crystal & space group & case & theory & result & expt. \\
\hline
ordered Ba₀.₇₅Ca₀.₂₅ & Pmm2 & - & DFT-PBEsol & mean density of states in a window of roughly ±0.2 eV centred on EF 1.517 states/eV per atom; intraband plasma frequency ωp (isotropic average) 1.928 eV; product of resistivity and electron mean free path, averaged over directions 34.92 10⁻¹⁶ Ω m² & - \\
Zr₃Ga & P6₃/mmc & - & DFT-HSE06 & calculated energy gap 0.0 eV & - \\
NiSn & P6₃/mmc & -1.5% [0001] uniaxial strain & HSEsol & volume per atom 16 Å³ per atom & unstrained NiSn (P63/mmc): volume = 18.18 Å³/atom (diffraction) \\
ordered In₀.₂₅Al₀.₂₅Ga₀.₅Te₀.₂₅Se₀.₇₅ & Cm & - & rVV10 & G_VRH 14.86 GPa; polycrystalline Young's modulus (Hill) 37.65 GPa; highest zone-center phonon frequency of the computed cell 350.9 cm-1; enthalpy of mixing ΔH_mix from the Cm end members InGa₃TeSe₃ and InAl₃TeSe₃ -4.049 meV/atom; Poisson's ratio (Voigt–Reuss–Hill average) 0.266 & - \\
BaCu₂P₄ & Fddd & same cell size and shape as BaAu₂P₄ & DFT-PBEsol & softest optical mode frequency at q = 0 (negative if unstable) -26.98 cm-1 & - \\
ordered Rb₀.₅K₀.₅O & C2/c & +0.75% [001] uniaxial strain & PET-MAD-S 1.6+D3(BJ) (machine-learned potential) & softest optical mode frequency at q = 0 (negative if unstable) 66.48 cm-1 & - \\
ordered Rb₀.₅Na₀.₅MgAs & P4mm & - & SG4 & formation energy -0.6 eV per atom & - \\
ordered Sn₀.₂₅Si₀.₇₅ & Pmm2 & - & DFT (LDA) & highest zone-center phonon frequency of the computed cell 493.3 cm-1 & - \\
CdHfF6 & Fm-3m & - & vdW-DF3-opt1 & volume per atom 19 Å³ per atom & - \\
Sr₂Bi₂O₇ & Imma & -1.6% [001] uniaxial strain & CHGNet 0.3.0 (machine-learned potential) & softest optical mode frequency at q = 0 (negative if unstable) -79.05 cm-1 & - \\
ordered In₀.₂₅Ga₀.₇₅P₀.₅Sb₀.₅ & P3m1 & +3% equibiaxial strain in (0001) & optB88-vdW & mean density of states in a window of roughly ±0.2 eV centred on EF 0.056 states/eV per atom & - \\
TaNb3RuN5 & P3m1 & - & DFT-PBEsol & formation energy -0.9 eV per atom & - \\
beta-NaFeO2-type MgSiN₂ & - & - & r2SCAN+D4 & calculated minimum direct energy gap 5.257 eV & MgSiN2 (Pna21): smallest direct gap = 6.35 eV (film, optical transmittance) \\
ordered Mg₀.₂₅Zn₀.₂₅Cd₀.₅Te & Cm & - & revPBE0 & G_VRH 16.00 GPa; polycrystalline Young's modulus (Hill) 42.16 GPa; highest zone-center phonon frequency of the computed cell 253.0 cm-1; enthalpy of mixing ΔH_mix from the Cm end members MgCdTe₂ and ZnCdTe₂ 4.019 meV/atom; Poisson's ratio (Voigt–Reuss–Hill average) 0.317; longitudinal sound velocity vl (polycrystalline) 3.442 km/s & - \\
Sc₂ZnO₄ & R3m & at a pressure of 8 GPa & DFT-r2SCAN & volume per atom 12 Å³ per atom & - \\
In₃Al₃N₅As & P3m1 & - & DFT (LDA) & mean density of states in a window of roughly ±0.4 eV centred on EF 0.162 states/eV per atom & - \\
Zr2WS6 & C2/m & - & DFT (LDA) & formation energy -1.5 eV per atom & - \\
ordered Sr₀.₅Ca₀.₅TiN₂ & P4mm & - & DFT-PBEsol & formation energy -1.5 eV per atom & - \\
BaSr5Si2O10 & Fmm2 & -3.6% biaxial strain in the (001) plane & DFT-HSE06 & calculated minimum direct energy gap 5.281 eV & - \\
Cu₂SnO₂ & C2/c & same cell size and shape as Cu₂PbO₂ & DFT-r2SCAN & mean nearest-neighbour (NN) spacing 1.931 Å; ⟨d⟩ from the Sn site to its 4 NNs 2.303 Å & - \\
Ag2Au3Sn & P1 & - & DFT-r2SCAN & formation energy 0.0 eV per atom & - \\
MgNiP & P4/nmm & - & DFT-r2SCAN & formation energy -0.6 eV per atom & - \\
AlSBr & Pmn21 & - & HISS & calculated energy gap 4.2 eV & - \\
Ta₃Ru & P4/mmm & - & DFT-PBEsol & mean density of states in a window of roughly ±0.2 eV centred on EF 0.440 states/eV per atom; mean Fermi velocity ⟨vF⟩ 5.531 10⁵ m/s; G_VRH 97.02 GPa; polycrystalline Young's modulus (Hill) 257.1 GPa; C11 355.9 GPa; C12 217.5 GPa & - \\